DFT results

SevenNet-0 (machine-learned potential) gives BeZn3O4 (space group I-42m) (at a pressure of 5 GPa) a lowest optical phonon at the zone centre (negative if imaginary) of 137.6 cm⁻¹. DFT-r2SCAN gives SrCu3Si2 (space group P6/mmm) a resistivity from phonons at 300 K (in the basal plane) of 22.09 μΩ cm, a resistivity from phonons at 300 K (along c) of 14.21 μΩ cm, an electron-phonon coupling constant λ of 0.550 and an electrons' mean free path at 300 K of 6.566 nm. DFT-r2SCAN predicts that K2Sr2AsP (space group P-4m2) has a density of 2.842 g/cm³, a mean distance to the nearest neighbour of 3.229 Å, a lattice constant a of 5.294 Å, a lattice constant c of 7.490 Å and a mean distance from the Sr site to its 10 nearest neighbours of 3.543 Å. DFT-PBEsol gives Ca3GeO (space group Imma) a volume of 20.4 Å³ per atom. When Ca3GeO (Pm-3m) is measured, the volume is 21.14 Å³/atom (diffraction). DFT-r2SCAN gives CaLaPd2As2 (space group P-3m1) (remark: doubtful: the average over energy may be far from the value at the Fermi level itself, and can even change the other way) a density of states within about 0.2 eV of the Fermi level of 0.253 states/eV per atom. DFT-PBEsol predicts that ZnCdSSe (space group Cm) (at a pressure of 1 GPa) (remark: doubtful) has a mean electronic relative permittivity of 6.791 and a long-wavelength refractive index (mean over directions) of 2.606. r2SCAN+SOC predicts that Ge9Si (space group I-4) has a mean electron mass of 0.13 electron masses. DFT-r2SCAN gives Ti6SnPb (space group Amm2) a density of 7.036 g/cm³, a mean distance to the nearest neighbour of 2.822 Å, a lattice constant a of 4.761 Å, a lattice constant b of 5.765 Å, a lattice constant c of 10.54 Å and a mean distance from Sn to its 12 nearest neighbours of 2.956 Å. DFT-HSE06 gives Nb2SiP (space group P4mm) a calculated band gap of 0.00 eV. r2SCAN+rVV10 gives Sc4Se3SCl4 (space group Fmm2) an energy of formation of -2.26 eV per atom. DFT-HSE06 gives rock-salt TiN (space group Fm-3m) (-2.4% biaxial strain in the (111) plane) a density of states within about 0.2 eV of the Fermi level of 0.308 states/eV per atom, a mean Fermi velocity of 9.402 10⁵ m/s, an energy relative to the unstrained cell of 22.29 meV/atom and a mean in-plane stress, positive in tension of -16.41 GPa. PET-OMat-S (machine-learned potential) predicts that CrTiCN (space group R3m) (at a pressure of 7.5 GPa) has a volume of 9.0 Å³ per atom.